Crystal & Symmetry & Case & Functional & Remark & Result & experiment \\
\hline
HfRuVSi2 & I-4m2 & - & HISS & doubtful & C44 105.8 GPa; VRH Poisson's ratio 0.301; speed of sound (longitudinal, polycrystalline) 6.056 km s⁻¹; shear sound speed (polycrystalline) 3.233 km s⁻¹; elastic-constant Debye temperature TD 434.2 K & - \\
Sr6S5Te & C2/m & - & GW (G₀W₀@r²SCAN) & - & calculated Eg^dir 4.138 eV & - \\
ThO2 & Fm-3m & at p = 6 GPa & r²SCAN & - & mean atomic volume 14.2 A^3/atom & ThO2 (Fm-3m) at ambient pressure: volume 14.57 Å³/atom (diffraction) \\
SiGeS2Se2 & P21 & - & rVV10 & - & mean atomic volume 26.0 A^3/atom & - \\
RbKCd2P2 & P-3m1 & - & HSE12 & - & calculated E_gap 1.26 eV & - \\
CaYPd4Ga2 & P-6m2 & - & PBEsol & - & C33 104.8 GPa; C44 33.24 GPa; VRH Poisson's ratio 0.329; speed of sound (longitudinal, polycrystalline) 4.163 km s⁻¹; shear sound speed (polycrystalline) 2.104 km s⁻¹; elastic-constant Debye temperature TD 265.7 K & - \\
CoFeO3 & R3c & - & r²SCAN & doubtful & mean atomic volume 9.5 A^3/atom & - \\
Cs3RbN6I2 & P4 & - & PET-OMat-S (machine-learned potential) & - & E_form -0.71 eV per atom & - \\
KBC & P-6m2 & - & r²SCAN & doubtful & directionally averaged hole effective mass (harmonic mean) 0.439 m_e & - \\
Hf4C3N & P4/mmm & - & HSE12 & - & D(E) averaged from about 0.2 eV below to about 0.2 eV above EF 0.131 states/eV per atom & - \\
Mg2CdZnO4 & R-3m & at 15 GPa & PBEsol & - & calculated Eg^dir 2.111 eV & - \\
TiTaGe2As2 & P4mm & - & r²SCAN & - & D(E) averaged from about 0.4 eV below to about 0.4 eV above EF 0.269 states/eV per atom; highest Γ-point phonon frequency of the simulation cell 303.3 1/cm & - \\
BeZn3S3Se & R3m & - & SevenNet-l3i5 (machine-learned potential) & - & lowest zone-center optical phonon frequency (negative if imaginary) 50.30 1/cm & - \\
V2In3 & C2/m & - & TASK & - & calculated E_gap 0.00 eV & - \\
MgTiF6 & R-3 & - & r²SCAN & - & E_form -3.77 eV per atom & - \\
HfTa3In8 & I4/mmm & - & rev-vdW-DF2 & doubtful: it includes the strain energy of another functional's geometry & E_form 0.07 eV per atom & - \\